Calculated properties

| formula | symmetry | theory | result | expt. |
|---|---|---|---|---|
| CoNi3Ge2Si2 | Pm, #6 | LDA | density of states N(E) averaged over approximately EF ± 0.2 eV 0.299 states/eV per atom | - |
| breithauptite (nickel antimonide) | P6_3/mmc, #194 | PBE | volume 17.5 Å³/atom | volume 17.22 Å³/atom (diffraction) |
| TiVO4 | Pc | PET-OMat-S (machine-learned potential) | Hill shear modulus 96.96 GPa; Hill-averaged Young's modulus 244.9 GPa | - |
| SnMoS3Se | P3m1, #156 | rVV10 | unit-cell edge length a 3.578 angstrom; cell length c 11.89 angstrom; ρ_calc 4.908 g/cm³; average nearest-neighbor distance 2.560 angstrom | - |